Computed values

Experimentally, unstrained HfSiO4 (zircon type (hafnon), I41/amd) has a density of 6.97 g/cm³ (synthetic). With LDA, we obtain for hafnium silicate (HfSiO4) [I-4m2] (-0.75% biaxial strain in the (001) plane) a lattice parameter a of 3.654 angstrom, a lattice parameter c of 9.811 angstrom, a mass density of 6.859 g/cm^3, a mean distance to the closest neighbouring atom of 1.814 angstrom, a minimum distance from Si to its nearest neighbors of 1.741 angstrom and a d_max from Si to its first coordination shell of 1.851 angstrom.
Calculations on WMo2AlN4 [Cm] (+0.75% biaxial strain in the (001) plane) with PBE yield a lattice parameter a of 12.42 angstrom, a lattice parameter b of 3.109 angstrom, a lattice parameter c of 5.826 angstrom, a mass density of 7.527 g/cm^3, a mean distance to the closest neighbouring atom of 1.943 angstrom and a minimum distance from Mo to its nearest neighbors of 1.997 angstrom.
Calculations on V3CrO8 [C2/m] with PBE yield a lattice parameter a of 9.131 angstrom, a lattice parameter b of 5.713 angstrom, a lattice parameter c of 4.572 angstrom, a mass density of 4.635 g/cm^3, a mean distance to the closest neighbouring atom of 1.908 angstrom and a conventional unit cell angle β of 90.33 deg.
Calculations on TlGaPAs [Pmm2] with PBEsol yield a lattice parameter a of 4.081 angstrom, a lattice parameter b of 4.123 angstrom, a lattice parameter c of 5.884 angstrom, a mass density of 6.374 g/cm^3, a mean distance to the closest neighbouring atom of 2.466 angstrom and a minimum distance from Ga to its nearest neighbors of 2.405 angstrom.
With PBEsol, we obtain for MnHgSSe [P3m1] (at 0.5 GPa) a lattice parameter a of 4.133 angstrom, a lattice parameter c of 6.689 angstrom, a mass density of 6.151 g/cm^3, a mean distance to the closest neighbouring atom of 2.439 angstrom, a minimum distance from S to its nearest neighbors of 2.341 angstrom and a d_max from S to its first coordination shell of 2.554 angstrom.
With PBEsol, we obtain for TaW2Mo [P2/m] (+2% uniaxial strain along [010]) a lattice parameter a of 2.738 angstrom, a lattice parameter b of 4.577 angstrom, a lattice parameter c of 5.224 angstrom, a mass density of 16.63 g/cm^3, a mean distance to the closest neighbouring atom of 2.718 angstrom and a minimum distance from Mo to its nearest neighbors of 2.720 angstrom.
With PBEsol, we obtain for MnVC2 [P-6m2] (-2% uniaxial strain along [0001]) a lattice parameter a of 2.700 angstrom, a lattice parameter c of 5.178 angstrom, a mass density of 6.599 g/cm^3, a mean distance to the closest neighbouring atom of 2.000 angstrom, a minimum distance from Mn to its nearest neighbors of 1.974 angstrom and a d_max from Mn to its first coordination shell of 1.974 angstrom.
Experiment gives Mg2C (Fm-3m) a density of 2.503 g/cm³ (cubic). Calculations on antifluorite dimagnesium carbide with r2SCAN yield a lattice parameter a of 5.415 angstrom, a mass density of 2.536 g/cm^3 and a mean distance to the closest neighbouring atom of 2.345 angstrom.
Calculations on SrCaH4 [Pmn21] with PBEsol yield a lattice parameter a of 3.679 angstrom, a lattice parameter b of 6.037 angstrom, a lattice parameter c of 6.935 angstrom, a mass density of 2.840 g/cm^3 and a mean distance to the closest neighbouring atom of 2.335 angstrom.
Calculations on ordered Hf0.25Ti0.75O2 [Cmmm] (+0.5% biaxial strain in the (001) plane) with PBEsol yield a lattice parameter a of 6.584 angstrom, a lattice parameter b of 6.625 angstrom, a lattice parameter c of 6.007 angstrom, a mass density of 5.705 g/cm^3, a mean distance to the closest neighbouring atom of 1.959 angstrom and a minimum distance from Ti to its nearest neighbors of 1.938 angstrom.
With PBE, we obtain for Sc2GaAl [Cmmm] (+1.6% biaxial strain in the (100) plane) a lattice parameter a of 6.185 angstrom, a lattice parameter b of 7.890 angstrom, a lattice parameter c of 3.195 angstrom, a mass density of 3.975 g/cm^3, a mean distance to the closest neighbouring atom of 2.972 angstrom and a minimum distance from Ga to its nearest neighbors of 2.972 angstrom.
With r2SCAN, we obtain for PbMg5S3Se3 [Cm] (at 2 GPa) a lattice parameter a of 14.88 angstrom, a lattice parameter b of 4.127 angstrom, a lattice parameter c of 9.978 angstrom, a mass density of 3.648 g/cm^3, a mean distance to the closest neighbouring atom of 2.476 angstrom and a minimum distance from Se to its nearest neighbors of 2.505 angstrom.
Measurements on ZrO2 (phase not stated) find a density of 6.1 g/cm³ (ceramic, hot isostatically pressed). With PBEsol, we obtain for zirconium dioxide (ZrO2) [Pbcn] a lattice parameter a of 4.859 angstrom, a lattice parameter b of 5.827 angstrom, a lattice parameter c of 16.07 angstrom, a mass density of 5.397 g/cm^3, a mean distance to the closest neighbouring atom of 2.076 angstrom and a minimum Zr–neighbor distance d_min of 2.033 angstrom.
Calculations on Y2Sc2InN5 [R3m] (+1.5% biaxial strain in the (0001) plane) with PBEsol yield a lattice parameter a of 3.364 angstrom, a lattice parameter c of 39.70 angstrom, a mass density of 5.794 g/cm^3, a mean distance to the closest neighbouring atom of 2.330 angstrom, a minimum distance from N to its nearest neighbors of 2.269 angstrom and a d_max from N to its first coordination shell of 2.418 angstrom.
Calculations on V2TaTiC4 [P2/c] (-0.75% biaxial strain in the (100) plane) with PBE yield a lattice parameter a of 5.258 angstrom, a lattice parameter b of 6.028 angstrom, a lattice parameter c of 5.213 angstrom, a mass density of 8.065 g/cm^3, a mean distance to the closest neighbouring atom of 2.103 angstrom and a minimum distance from V to its nearest neighbors of 2.077 angstrom.
Measurements on unstrained LiFe6Ge4 (monoclinic, C2/m) find a density of 7.1 g/cm³ (directly measured, not X-ray density). Measurements on unstrained LiFe6Ge4 (rhombohedral, R-3m) find a = 5.045, c = 19.66 Å (hexagonal axes). With PBEsol, we obtain for LiFe6Ge4 [R-3m] (+0.75% biaxial strain in the (0001) plane) a lattice parameter a of 4.997 angstrom, a lattice parameter c of 19.06 angstrom, a mass density of 7.645 g/cm^3, a mean distance to the closest neighbouring atom of 2.430 angstrom, a minimum distance from Li to its nearest neighbors of 2.421 angstrom and a d_max from Li to its first coordination shell of 2.421 angstrom.
With PBE, we obtain for Zn2ZrTiO6 [C2/m] (+1% biaxial strain in the (001) plane) a lattice parameter a of 12.82 angstrom, a lattice parameter b of 3.199 angstrom, a lattice parameter c of 6.692 angstrom, a mass density of 4.687 g/cm^3, a mean distance to the closest neighbouring atom of 1.959 angstrom and a minimum distance from O to its nearest neighbors of 1.903 angstrom.
With PBE, we obtain for YScTa2O8 [C2] (+1.5% biaxial strain in the (001) plane) a lattice parameter a of 6.996 angstrom, a lattice parameter b of 11.05 angstrom, a lattice parameter c of 5.017 angstrom, a mass density of 7.132 g/cm^3, a mean distance to the closest neighbouring atom of 1.968 angstrom and a minimum distance from O to its nearest neighbors of 1.890 angstrom.
With PBEsol, we obtain for Co11Pd3 [P3m1] a lattice parameter a of 2.556 angstrom, a lattice parameter c of 28.45 angstrom, a mass density of 9.977 g/cm^3, a mean distance to the closest neighbouring atom of 2.441 angstrom, a minimum distance from Co to its nearest neighbors of 2.390 angstrom and a d_max from Co to its first coordination shell of 2.636 angstrom.
With r2SCAN, we obtain for La2ScAlO6 [P4/mmm] (at 2 GPa) a lattice parameter a of 3.936 angstrom, a lattice parameter c of 7.736 angstrom, a mass density of 6.177 g/cm^3, a mean distance to the closest neighbouring atom of 2.069 angstrom, a minimum distance from Sc to its nearest neighbors of 1.968 angstrom and a d_max from Sc to its first coordination shell of 2.061 angstrom.
Calculations on RbNiAlF6 [Imma] with PBE+U yield a lattice parameter a of 7.112 angstrom, a lattice parameter b of 7.209 angstrom and a lattice parameter c of 10.10 angstrom.
Calculations on ordered AuGa0.5Al1.5 [Pmmm] with PBE yield a lattice parameter a of 3.675 angstrom, a lattice parameter b of 4.025 angstrom, a lattice parameter c of 7.862 angstrom, a mass density of 7.776 g/cm^3, a mean distance to the closest neighbouring atom of 2.701 angstrom and a minimum distance from Al to its nearest neighbors of 2.686 angstrom.
Calculations on HfWCoSi2 [I-4m2] (-1.5% biaxial strain in the (001) plane) with PBEsol yield a lattice parameter a of 3.670 angstrom, a lattice parameter c of 10.80 angstrom, a mass density of 10.90 g/cm^3, a mean distance to the closest neighbouring atom of 2.442 angstrom, a minimum distance from W to its nearest neighbors of 2.409 angstrom and a d_max from W to its first coordination shell of 2.595 angstrom.
Calculations on ScGe2SbTe5 [P3m1] (+1% biaxial strain in the (0001) plane) with rev-vdW-DF2 yield a lattice parameter a of 4.257 angstrom, a lattice parameter c of 16.91 angstrom, a mass density of 5.944 g/cm^3, a mean distance to the closest neighbouring atom of 2.940 angstrom, a minimum distance from Sc to its nearest neighbors of 2.898 angstrom and a d_max from Sc to its first coordination shell of 3.023 angstrom.
Measurements on FeCO3 (R-3c) find a = 4.692, c = 15.38 Å (siderite, single crystal, X-ray diffraction) and a density of 3.85 g/cm³ (siderite, specific gravity of mineral). With PBEsol, we obtain for siderite (FeCO3) [R-3c] a lattice parameter a of 4.679 angstrom, a lattice parameter c of 14.87 angstrom, a mass density of 4.093 g/cm^3, a mean distance to the closest neighbouring atom of 1.459 angstrom, a minimum distance from Fe to its nearest neighbors of 2.110 angstrom and a d_max from Fe to its first coordination shell of 2.110 angstrom.
With r2SCAN, we obtain for ZnCdIn4Se8 [C2] (-1% uniaxial strain along [001]) a lattice parameter a of 8.239 angstrom, a lattice parameter b of 11.75 angstrom, a lattice parameter c of 8.173 angstrom, a mass density of 5.325 g/cm^3, a mean distance to the closest neighbouring atom of 2.561 angstrom and a minimum distance from Se to its nearest neighbors of 2.482 angstrom.
With PBEsol, we obtain for Cd2HfTiO6 [R3] (-1% biaxial strain in the (0001) plane) a lattice parameter a of 5.383 angstrom, a lattice parameter c of 14.11 angstrom, a mass density of 7.700 g/cm^3, a mean distance to the closest neighbouring atom of 2.013 angstrom, a minimum distance from Cd to its nearest neighbors of 2.190 angstrom and a d_max from Cd to its first coordination shell of 2.486 angstrom.
With PBEsol, we obtain for HfMoZrTiO8 [P2] a lattice parameter a of 5.556 angstrom, a lattice parameter b of 5.561 angstrom, a lattice parameter c of 5.753 angstrom, a mass density of 5.777 g/cm^3, a mean distance to the closest neighbouring atom of 1.986 angstrom and a conventional unit cell angle β of 118.9 deg.
With PBEsol, we obtain for Ta2WRu [P4/mmm] a lattice parameter a of 3.174 angstrom, a lattice parameter c of 6.356 angstrom, a mass density of 16.78 g/cm^3, a mean distance to the closest neighbouring atom of 2.748 angstrom, a minimum distance from Ta to its nearest neighbors of 2.747 angstrom and a d_max from Ta to its first coordination shell of 2.753 angstrom.
Calculations on LiFeC2O6 [R32] (-1.5% uniaxial strain along [0001]) with PBE yield a lattice parameter a of 4.640 angstrom, a lattice parameter c of 16.00 angstrom, a mass density of 3.054 g/cm^3, a mean distance to the closest neighbouring atom of 1.467 angstrom, a minimum distance from C to its nearest neighbors of 1.296 angstrom and a d_max from C to its first coordination shell of 1.296 angstrom.
Measurements on Co3Sb4O6F6 (I-43m) find a = 8.176 Å. Calculations on Co3Sb4O6F6 [I-43m] with PBE+U yield a lattice parameter a of 8.290 angstrom.
Experimentally, Y (P63/mmc) has a = 3.645, c = 5.731 Å (α, hcp, 298 K) and a density of 4.5 g/cm³ (hexagonal). Calculations on hcp Y [P63/mmc] with PBEsol yield a lattice parameter a of 3.598 angstrom, a lattice parameter c of 5.562 angstrom, a mass density of 4.736 g/cm^3 and a mean distance to the closest neighbouring atom of 3.471 angstrom.